With r²SCAN+rVV10, we obtain for AcScS3 (Pnma) a volume per atom of 24 Å³/atom.
Calculations on monoclinic PdTiF8 (palladium titanium fluoride) (C2) with HSE yield a calculated energy gap of 3.5 eV.
Calculations on tetragonal FeNi4Al intermetallic (P4/mmm) with r²SCAN yield an enthalpy of formation of -0.3 eV atom⁻¹.
With r²SCAN, we obtain for a (110)-oriented pyrochlore Tl2Mn2O7 surface a workfunction of 6.2 eV.
Calculations on the (001) surface of In5O5(OH)Cl4 (P21/m) with r²SCAN+rVV10 yield a semilocal EA of 4.79 eV and a semi-local DFT ionization potential (IP) of 7.59 eV.
Calculations on the (0001) face of trigonal CsY3Zr5N9 (cesium yttrium zirconium nitride) (P3m1) with r²SCAN+rVV10 yield a surface energy of 0.3 J/m².
Calculations on the (0001) face of rhombohedral Al4Cr3Te10 (aluminum chromium telluride) (R3m) with r²SCAN+rVV10 yield a surface energy of 0.1 J/m².
Calculations on the (010) face of monoclinic Cd2Cr3IrS8 (cadmium chromium iridium sulfide) (C2/m) with r²SCAN yield a r2SCAN E_ads(H2, molecular) of -0.57 eV.
Calculations on Ti5Au4 (I4/mmm) with r²SCAN yield a crystal density of 11.13 g/cm³, a cohesive energy of 4.54 eV atom⁻¹ and a D(EF) of 0.49 per eV per atom.
Calculations on tetragonal CdZnSi2P4 (I-4) with HSE yield a calculated energy gap of 2.1 eV.
With r²SCAN+rVV10, we obtain for rhombohedral CsSc3Te4 (cesium scandium telluride) (R-3m) a volume per atom of 30 Å³/atom.
Calculations on a (0001)-oriented trigonal Ca7ZnMn8Te8O48 surface (P312) with r²SCAN+U (remark: may be polar) yield a surface energy of 1.7 J/m².
With r²SCAN, we obtain for CuMo3S4 (P-1) a K0 of 92 GPa.
Calculations on stannite Cu2CdSiTe4 with r²SCAN+rVV10 yield a crystal density of 5.86 g/cm³, a formation energy ΔEcp relative to the most competing phases of 6 meV per atom and a cohesive energy of 3.26 eV atom⁻¹. In experiments on Cu2CdSiTe4 (I-42m), the density is 5.86 g/cm³ (stannite, 300 K, X-ray).
Calculations on triclinic BiSbClF7 (P-1) with HSE yield a calculated energy gap of 5.3 eV.
Calculations on cubic GeSi8 (F-43m) with HSE yield an enthalpy of formation of 0.0 eV atom⁻¹.
With r²SCAN, we obtain for tetragonal CsTi6Ru8Os8Al8As2 (P4/mmm) a weighted surface energy γ̄ (Wulff shape) of 0.71 J/m², a proportion of the equilibrium particle surface occupied by the dominant facet type of 79 %, a flatness of the Wulff construction of 7.02, an equilibrium crystal shape (ECS) elongation of 1, a Wadell sphericity of the Wulff polyhedron of 0.53 and a formation energy of a 5-nanometer particle of -0.491 eV atom⁻¹.
Calculations on rhombohedral BaZn2(AsO4)2 (R-3) with GGA-PBEsol yield a volume per atom of 13 Å³/atom. When BaZn2(AsO4)2 (P21/c) is measured, the volume is 15.90 Å³/atom (diffraction).
With r²SCAN+rVV10, we obtain for a (010)-oriented orthorhombic MgAl4As4Te surface (Pca21) a surface energy of 0.4 J/m².
With r²SCAN, we obtain for a (102)-oriented tetragonal BaCuSeF surface (P4/nmm) a r2SCAN E_ads(H2, molecular) of -0.09 eV.
Calculations on Ba2CoSi (R3m) with r²SCAN yield a K0 of 14 GPa.
Calculations on monoclinic MnNb35N18 (manganese niobium nitride) (Cm) with GGA-PBEsol yield a crystal density of 8.35 g/cm³, a formation energy ΔEcp relative to the most competing phases of 22 meV per atom and a D(EF) of 0.42 per eV per atom.
Calculations on CuVO3 (C2/m) with HSE yield a calculated minimum direct band gap of 2.18 eV, a crystal density of 3.80 g/cm³ and a formation energy ΔEcp relative to the most competing phases of 59 meV per atom.
Calculations on Nd2Ru5B4 (Fmmm) with r²SCAN yield a crystal density of 8.97 g/cm³, a formation energy ΔEcp relative to the most competing phases of 32 meV per atom and a D(EF) of 0.60 per eV per atom.